Computed values

compound & symmetry & functional & volume [Å³/atom] & experiment \\
\hline
Cs2LiInF6 & R-3m & r2SCAN & 17 & - \\
RuB2 & Pmmn & PBE & 9 & volume = 8.97 Å³/atom (diffraction) \\
lithium manganese aluminum arsenide LiMnAlAs₂ & No. 115 & r2SCAN & 21 & - \\
YIrGa2 & P63/mmc & r2SCAN & 19 & - \\
Rb-K-Ga compound RbKGa₃ & No. 139 & r2SCAN & 28 & - \\
Mo₂Cl₃F₃ & No. 63 & r2SCAN+rVV10 & 19 & - \\
V2Ga5Al & P4/mmm & r2SCAN & 14 & - \\
yttrium molybdenum oxide Y₂Mo₂O₅ & No. 84 & r2SCAN+U & 13 & - \\